| Crystal | Symmetry | System | Theory | Atomic volume [Å^3/atom] | experimental value |
|---|---|---|---|---|---|
| As4 B1 In3 | #38 | - | MACE-MPA-0 (machine-learned potential) | 25.4 | - |
| L10 CoPt | - | - | OFR2 | 13.0 | volume 13.34 Å³/atom (diffraction) |
| Au2GaSn2 | Cmc21 | - | HSE06 hybrid DFT | 24.2 | - |
| KAsHf2O6 | Amm2 | at 9 GPa | r2SCAN meta-GGA | 13.0 | - |